{"compound": "SnSi₁₁", "space_group": "C222, #21", "system": "neutral interstitial lithium atom, simulation box of 48 atoms", "method": "LAK", "calculated widest DOS gap near the Fermi level E_F [eV]": 0.990, "calculated energy gap between occupied and unoccupied states [eV]": 0.000}
{"compound": "Ca₃V₂O₈", "space_group": "C2/m, #12", "system": "lead on the calcium site (site 2 of 2), site fraction 1/12", "method": "DFT-LDA", "calculated widest DOS gap near the Fermi level E_F [eV]": 3.449, "calculated energy gap between occupied and unoccupied states [eV]": 3.449, "expt.": "undoped Ca3V2O8 (R3c): optical gap = 3.5 eV (fundamental absorption boundary, optical absorption)"}
{"compound": "wurtzite BeO", "space_group": "P6₃mc, #186", "system": "silicon on the oxygen site, site fraction 1/24", "method": "HSE12", "calculated widest DOS gap near the Fermi level E_F [eV]": 3.381, "calculated energy gap between occupied and unoccupied states [eV]": 2.355, "total magnetic moment per cell [Bohr magnetons]": 2, "maximum local spin moment [Bohr magnetons]": 0.549, "expt.": "undoped BeO (wurtzite, P63mc): band gap = 10.6 eV"}
{"compound": "LiSr2SiO4F", "space_group": "P21/m", "system": "Pt substituting for Li, 1 in 4", "method": "GGA-PBEsol", "remark": "doubtful", "calculated widest DOS gap near the Fermi level E_F [eV]": 2.168}
{"compound": "Rb₂KTlBr₄", "space_group": "P2/m, #10", "system": "chlorine on the bromine site (next to 2 K, 3 Rb and 1 Tl), site fraction 1/16", "method": "TM", "calculated widest DOS gap near the Fermi level E_F [eV]": 3.723, "calculated energy gap between occupied and unoccupied states [eV]": 3.723}
{"compound": "AgNCO", "space_group": "Cmcm, #63", "system": "copper on the silver site, 25% Cu substitution", "method": "optB88-vdW", "calculated widest DOS gap near the Fermi level E_F [eV]": 2.035, "calculated energy gap between occupied and unoccupied states [eV]": 2.035, "expt.": "undoped AgNCO (Cmcm): optical gap = 4.0 eV (optical)"}
{"compound": "Ba₂Cu₂SSe₂", "space_group": "C2/m, #12", "system": "nickel on the copper site, site fraction 1/8", "method": "DFT-LDA", "remark": "doubtful", "calculated widest DOS gap near the Fermi level E_F [eV]": 0.422}
{"compound": "CaV₂O₅", "space_group": "Pmmn, #59", "system": "lanthanum on the calcium site, site fraction 1/4", "method": "GGA-PBEsol", "calculated widest DOS gap near the Fermi level E_F [eV]": 0.311, "calculated energy gap between occupied and unoccupied states [eV]": 0.000}
{"compound": "ordered Cd₀.₅Zn₀.₅Se₀.₈₇₅Te₀.₁₂₅", "space_group": "Pmm2, #25", "system": "neutral zinc self-interstitial, simulation box of 32 atoms", "method": "mBEEF", "calculated widest DOS gap near the Fermi level E_F [eV]": 0.753, "calculated energy gap between occupied and unoccupied states [eV]": 0.230}
{"compound": "ordered Mg₀.₂₅Cd₀.₂₅Zn₀.₅Se", "space_group": "P3m1, #156", "method": "DFT-LDA", "calculated widest DOS gap near the Fermi level E_F [eV]": 0.851, "calculated energy gap between occupied and unoccupied states [eV]": 0.851}
{"compound": "chalcopyrite CuGaTe₂", "method": "HSE", "calculated widest DOS gap near the Fermi level E_F [eV]": 1.353, "calculated energy gap between occupied and unoccupied states [eV]": 1.353, "expt.": "band gap = 1.2 eV"}
{"compound": "ordered MgSn₀.₅Si₀.₅N₂", "space_group": "I4̄2m, #121", "method": "HSE", "calculated widest DOS gap near the Fermi level E_F [eV]": 2.669, "calculated energy gap between occupied and unoccupied states [eV]": 2.669}
{"compound": "Ca₂MgS₃", "space_group": "P3̄m1, #164", "system": "chlorine on the sulfur site (next to 6 Ca), site fraction 1/12", "method": "HSE12s", "calculated widest DOS gap near the Fermi level E_F [eV]": 3.615, "calculated energy gap between occupied and unoccupied states [eV]": 0.000}
{"compound": "MgBeCd2Te4", "space_group": "P1", "system": "P substituting for Te (site 1 of 4), 1 in 16", "method": "mBEEF", "calculated widest DOS gap near the Fermi level E_F [eV]": 1.879, "calculated energy gap between occupied and unoccupied states [eV]": 0.000}
{"compound": "Hf₃PtSe₈", "space_group": "P3̄m1, #164", "system": "neutral platinum antisite on the selenium site (site 4 of 4), simulation box of 48 atoms", "method": "M05-2X", "calculated widest DOS gap near the Fermi level E_F [eV]": 2.769, "calculated energy gap between occupied and unoccupied states [eV]": 2.769}
{"compound": "NiSO4", "space_group": "Cmcm", "method": "HSE", "remark": "not the ground state", "calculated widest DOS gap near the Fermi level E_F [eV]": 4.730, "calculated energy gap between occupied and unoccupied states [eV]": 4.730, "maximum local spin moment [Bohr magnetons]": 1.786, "expt.": "ordered moment = 2.1 μB (orthorhombic, for Ni, 4.2 K)"}
{"compound": "ordered ZnGe₀.₅Si₀.₅N₂", "space_group": "Pm, #6", "system": "neutral nitrogen antisite on the zinc site (4-fold site), simulation box of 32 atoms", "method": "GGA-PBEsol", "calculated widest DOS gap near the Fermi level E_F [eV]": 0.543, "calculated energy gap between occupied and unoccupied states [eV]": 0.543}
{"compound": "B-Ta2O5", "space_group": "C2/c", "system": "neutral O interstitial, 28-atom cell", "method": "HSE", "calculated widest DOS gap near the Fermi level E_F [eV]": 4.411, "calculated energy gap between occupied and unoccupied states [eV]": 4.411, "expt.": "undoped Ta2O5 (phase not stated): band gap = 4.0 eV (approximate)"}
{"compound": "HfS₃", "space_group": "P2₁/m, #11", "system": "tin on the sulfur site (site 3 of 3), site fraction 1/24", "method": "LC-ωPBE", "calculated widest DOS gap near the Fermi level E_F [eV]": 5.520, "calculated energy gap between occupied and unoccupied states [eV]": 5.520, "expt.": "undoped HfS3 (P21/m): band gap = 1.95 eV"}
{"compound": "LiScPdGe", "space_group": "F4̄3m, #216", "system": "lutetium on the scandium site, 25% Lu substitution", "method": "HLE16", "calculated widest DOS gap near the Fermi level E_F [eV]": 0.282, "calculated energy gap between occupied and unoccupied states [eV]": 0.282}
{"compound": "Sc₃PdAg₃O₈", "space_group": "C2/m, #12", "system": "copper on the silver site (site 2 of 2), site fraction 1/6", "method": "vdW-DF2", "calculated widest DOS gap near the Fermi level E_F [eV]": 0.816, "calculated energy gap between occupied and unoccupied states [eV]": 0.816}
{"compound": "Mg2GaAl3O8", "space_group": "R3m", "system": "neutral Al-on-Mg antisite (4-fold site), 56-atom cell", "method": "HSE", "calculated widest DOS gap near the Fermi level E_F [eV]": 5.304, "calculated energy gap between occupied and unoccupied states [eV]": 0.000}
{"compound": "HAlSO5", "space_group": "C2/c", "method": "DD-RSH-CAM", "calculated widest DOS gap near the Fermi level E_F [eV]": 11.12, "calculated energy gap between occupied and unoccupied states [eV]": 11.12}
{"compound": "2H-ScCuO₂", "space_group": "P6₃/mmc, #194", "system": "platinum on the copper site, site fraction 1/8", "method": "HSE12s", "calculated widest DOS gap near the Fermi level E_F [eV]": 1.727, "calculated energy gap between occupied and unoccupied states [eV]": 0.605, "total magnetic moment per cell [Bohr magnetons]": 1, "maximum local spin moment [Bohr magnetons]": 0.328, "expt.": "undoped ScCuO2 (phase not stated): optical gap = 3.3 eV"}